Calculated properties

Q: What does r2SCAN meta-GGA give for Na₄Hg₃Ge [R3̄m, rhombohedral]?
A: The average volume per atom is 22.4 A^3/atom.

Q: What does r2SCAN meta-GGA give for O₄N₃H₉S₂ [P1, triclinic]?
A: The average volume per atom is 10.4 A^3/atom.

Task: estimate the DFT (PBEsol) result for CoRhGe [Cmcm, orthorhombic].
Answer: average volume per atom 12.7 A^3/atom

Q: What does r2SCAN+U give for CrNbO4 [Imma]?
A: The average volume per atom is 10.7 A^3/atom.

Q: What does r2SCAN+rVV10 give for VWNF₅ [P4cc, tetragonal]?
A: The average volume per atom is 14.7 A^3/atom.

Task: estimate the r2SCAN+rVV10 result for NbNBr [R3̄m, rhombohedral].
Answer: average volume per atom 17.4 A^3/atom

Task: estimate the r2SCAN meta-GGA result for GdAgIn₆ [Fm3̄m, cubic].
Answer: average volume per atom 24.4 A^3/atom

Q: What does DFT (PBE) give for SrPbHf₂O₆ [Pmn2₁, orthorhombic]?
A: The average volume per atom is 14.1 A^3/atom.

Q: What does r2SCAN meta-GGA give for Sc₂Pt₅In₄ [P3̄m1, trigonal]?
A: The average volume per atom is 18.7 A^3/atom.

Q: What does r2SCAN meta-GGA give for K₂Cd(N₃)₄ [C2, monoclinic]?
A: The average volume per atom is 16.3 A^3/atom.

Task: estimate the r2SCAN meta-GGA result for ScRh₆P₄ [P6̄m2, hexagonal].
Answer: average volume per atom 13.8 A^3/atom

Task: estimate the r2SCAN+rVV10 result for GeSbI₂ [P3̄m1, trigonal].
Answer: average volume per atom 35.4 A^3/atom

Q: What does r2SCAN meta-GGA give for Lu₂Ni₁₄As₃ [R3̄m, rhombohedral]?
A: The average volume per atom is 12.4 A^3/atom.

Q: What does r2SCAN meta-GGA give for YVB₄ [Pbam, orthorhombic]?
A: The average volume per atom is 10.0 A^3/atom.

Task: estimate the r2SCAN meta-GGA result for Mn₄Ni₃Be₅ [P6̄m2, hexagonal].
Answer: average volume per atom 10.7 A^3/atom

Task: estimate the r2SCAN meta-GGA result for NaRe₃O₂N₄ [C2/c, monoclinic] (spin polarization neglected).
Answer: average volume per atom 12.7 A^3/atom

Q: What does r2SCAN meta-GGA give for MoAlSi [P3₂12, trigonal] (spin polarization neglected)?
A: The average volume per atom is 14.2 A^3/atom.

Task: estimate the r2SCAN meta-GGA result for titanium nitride fluoride [I4₁md, tetragonal].
Answer: average volume per atom 12.4 A^3/atom

Task: estimate the r2SCAN+rVV10 result for silver(I) orthoborate [R32, rhombohedral].
Answer: average volume per atom 13.0 A^3/atom
When it is measured, the volume is 13.59 Å³/atom (diffraction).

Q: What does r2SCAN meta-GGA give for Cu₃VO₅Cl [Cm, monoclinic]?
A: The average volume per atom is 14.6 A^3/atom.

Task: estimate the DFT (PBE) result for Ni₄P [Cmcm, orthorhombic].
Answer: average volume per atom 11.1 A^3/atom

Task: estimate the DFT (PBE) result for KMnF4 [P21/c].
Answer: average volume per atom 16.0 A^3/atom

Task: estimate the r2SCAN+rVV10 result for YPaBr8 [P2/c].
Answer: average volume per atom 34.9 A^3/atom

Q: What does DFT (PBE) give for Cr₅Si₃B [P6₃/mcm, hexagonal]?
A: The average volume per atom is 11.1 A^3/atom.

Q: What does r2SCAN+U give for SrMn2UO6 [Fm-3m]?
A: The average volume per atom is 16.4 A^3/atom.

Task: estimate the r2SCAN meta-GGA result for ThTc₂Ru₂B₄ [P2/c, monoclinic] (spin polarization neglected).
Answer: average volume per atom 12.8 A^3/atom

Q: What does r2SCAN meta-GGA give for half-Heusler HfCoAs?
A: The average volume per atom is 16.0 A^3/atom.

Task: estimate the r2SCAN+U result for NiFeO₃ [P1̄, triclinic].
Answer: average volume per atom 9.7 A^3/atom

Q: What does r2SCAN meta-GGA give for Na3LiCl4 [Pm-3m]?
A: The average volume per atom is 20.9 A^3/atom.

Task: estimate the r2SCAN+rVV10 result for LuTeF [Cmcm, orthorhombic].
Answer: average volume per atom 23.1 A^3/atom

Q: What does r2SCAN+U give for NiOsO₃(OH) [P2₁, monoclinic]?
A: The average volume per atom is 9.2 A^3/atom.

Q: What does DFT (PBE) give for Rb₂Li₃InTe₄ [C222, orthorhombic]?
A: The average volume per atom is 33.0 A^3/atom.